trigonal ordered PtS0.5Se1.5 [P-3m1, No. 164], P-3m1-ordered, unlike-pair fraction 25%
functional: PBE+D3(BJ)
lattice constant a: 3.723 Å
lattice constant c: 19.10 Å
density: 9.552 g/cm³
mean distance to the nearest neighbour: 2.489 Å

rhombohedral Ge2 N4 Si1 [R3m, No. 160], +0.75% isotropic strain within the (0001) plane
functional: GGA-PBE
volume: 9.8 Å³ per atom

AuSbS2 [C2/c]
functional: r²SCAN
remark: doubtful: it includes the strain energy of another functional's geometry
formation energy: -0.21 eV per atom

W2S3Se, sheet, on the lattice of Re2S3Se
functional: r²SCAN
remark: doubtful
electron affinity: 3.95 eV

rhombohedral C [R-3m, No. 166], +1% [11-20] uniaxial strain, lateral dimensions fixed
functional: rVV10
mean distance to the nearest neighbour: 1.428 Å
shortest distance from C to its first shell of neighbours: 1.428 Å
longest distance from C to its first shell of neighbours: 1.436 Å

smithsonite (ZnCO3) [R-3c], -3.6% uniaxial strain along [0001], other dimensions held
functional: GGA-PBEsol
static dielectric constant: 9.6
expt.: unstrained ZnCO3 (smithsonite, R-3c): static permittivity = 9.5

zinc-blende ZnS [F-43m, No. 216]
functional: r²SCAN
remark: doubtful: it includes the strain energy of another functional's geometry
formation energy: -0.98 eV per atom
expt.: formation enthalpy = -206.1 kJ/mol

B2 ScAg
functional: GGA-PBE
bulk modulus: 81 GPa

rhombohedral Br6 Ca1 Pd1 [R-3, No. 148]
functional: GGA-PBE
lowest optical phonon at the zone centre (negative if imaginary): 52.18 cm⁻¹

W3ZrSi5 [Cm]
functional: SevenNet-l3i5 (machine-learned potential)
formation energy: -0.31 eV per atom

Ir
functional: LDA
bulk modulus: 407 GPa
expt.: bulk modulus = 355 GPa

tetragonal O5 Ti1 W1 [I4mm, No. 107]
functional: GGA-PBE
remark: doubtful: it includes the strain energy of another functional's geometry
formation energy: -2.41 eV per atom